- ilmenite CoTiO3, -1.5% biaxial strain parallel to (10-10): PBE magnetic moment 0.60 μB per atom
- alpha-Co (P6_3/mmc): LDA elastic constant C44 119.3 GPa, largest spin moment on one atom 1.490 μB, Poisson's ratio (Hill average) 0.292, longitudinal speed of sound in a polycrystal 6.771 km/s, transverse speed of sound in a polycrystal 3.670 km/s, elastic Debye temperature 565.9 K; vs experiment: C44 75.3 GPa, ordered moment 1.71 μB (powder, for Co), Poisson's ratio 0.32 (single crystal, Voigt-Reuss average of measured single-crystal constants), longitudinal speed of sound 5798 m/s, or 5.798 km/s (hcp, polycrystal), transverse speed of sound 3000 m/s, Debye temperature 452 K (calorimetric)